Calculated properties

Within r²SCAN, RbAgO (I4/mmm) (-0.5% biaxial strain parallel to (100)) is found to have a c of 5.772 Å, a calculated density of 4.777 g cm⁻³, a mean nearest-neighbour (NN) spacing of 2.309 Å, a shortest O–X distance (X in the first shell) of 2.051 Å, a longest O bond length in the first coordination shell of 2.051 Å and a strain perpendicular to the (100) plane of 0.398 %. When unstrained RbAgO (I4/mmm) is measured, a = 10.025, c = 5.67 Å. silver cobaltite (R-3m) (+0.75% [0001] uniaxial strain) was studied in r²SCAN, where its strain energy E<sub>s</sub> equals 0.687 meV/atom and its tension-positive uniaxial stress equals 2.709 GPa. A nanosheet of Hf<sub>2</sub>ZrS<sub>4</sub>Se<sub>2</sub> (uniaxial strain ε<sub>xx</sub> = +1.6%, x ∥ shortest lattice vector) was studied in r²SCAN, where its lattice parameter a equals 3.762 Å, its b lattice parameter equals 19.14 Å, its mean nearest-neighbour (NN) spacing equals 2.569 Å, its thickness d from the bottommost to the topmost atom equals 3.143 Å, its shortest S–X distance (X in the first shell) equals 2.532 Å and its longest S bond length in the first coordination shell equals 2.581 Å. Within PBEsol, Ru4RhCoAl6 (P4mm) (+2.25% biaxial strain in the (001) plane, other dimensions held) (remark: doubtful) is found to have a DOS within ~0.4 eV of E<sub>F</sub> of 0.588 states/eV per atom. Within GFN1-xTB (tight binding), Al5PAs4 (R3m) is found to have a softest optical mode frequency at q = 0 (negative if unstable) of 39.22 1/cm. Within PBEsol, tetragonal RuHfSr2O6 (P4/mmm, tetragonal) is found to have a lattice parameter a of 5.671 Å, a c of 3.967 Å, a calculated density of 7.168 g cm⁻³ and a mean nearest-neighbour (NN) spacing of 2.145 Å. Within r²SCAN, Ag2CuAl9 (P4/mmm) (+1.6% biaxial strain in the (001) plane) is found to have a lattice parameter a of 4.049 Å, a c of 11.80 Å, a calculated density of 4.481 g cm⁻³, a mean nearest-neighbour (NN) spacing of 2.803 Å, a shortest Ag–X distance (X in the first shell) of 2.862 Å and a longest Ag bond length in the first coordination shell of 2.863 Å. Within SevenNet-0 (machine-learned potential), L12 MnNi<sub>3</sub> is found to have a G<sub>H</sub> of 59.24 GPa, a Young's modulus E in the Hill approximation of 160.2 GPa, a second-order elastic constant C<sub>11</sub> of 240.2 GPa, a second-order elastic constant C<sub>12</sub> of 151.3 GPa, a second-order elastic constant C<sub>44</sub> of 71.80 GPa and a ν<sub>VRH</sub> of 0.352. Within PBEsol, rubidium chloride (Fm-3m) (constrained to the KCl lattice) is found to have a G<sub>H</sub> of 10.08 GPa, a Young's modulus E in the Hill approximation of 27.56 GPa, a second-order elastic constant C<sub>11</sub> of 84.60 GPa, a second-order elastic constant C<sub>12</sub> of 9.65 GPa and a second-order elastic constant C<sub>44</sub> of 2.35 GPa. In experiments on unstrained RbCl (cubic, Fm-3m), the shear modulus is 7.5 GPa (293 K, polycrystalline average calculated from single-crystal elastic data) and the Young's modulus is 21 GPa (polycrystal, 293 K). Within PET-OMat-S (machine-learned potential), LaFeO3 (Pm-3m) (at 1.5 GPa) is found to have a volume of 12.2 Å³/atom. In experiments on LaFeO3 (Pnma) at ambient pressure, the volume is 12.14 Å³/atom (275 K, diffraction). Sc<sub>3</sub>Ga<sub>3</sub>WO<sub>12</sub> (R3) was studied in PBE (remark: doubtful), where its electron effective mass equals 3.37 m₀. RbCdGeAs<sub>2</sub> (P-1) (-1.2% [100] uniaxial strain) was studied in PBE, where its longest Cd bond length in the first coordination shell equals 3.258 Å and its avg. transverse strain ε<sub>T</sub> equals 0.240 %.